First-principles data

At the r²SCAN+rVV10 level, enargite-type Cu$_3$PSe$_4$ shows a calculated electronic band gap of 0.4 eV. As measured, it has a band gap of 1.35 eV (optical band gap). According to DD-RSH-CAM with spin-orbit coupling, CuAl$_5$Se$_8$ (F$\bar{4}$3m) has a calculated DD-RSH-CAM minimum direct gap minus fundamental gap of 0.00 eV. According to r²SCAN, Mn$_5$Ga$_3$ (Cmmm) has a shear modulus G of 55 GPa and a Young's modulus of 133 GPa. At the r²SCAN level, CuZnGaS$_3$(106) (I$\bar{4}$2d) shows a surface formation energy of 0.6 J/m2.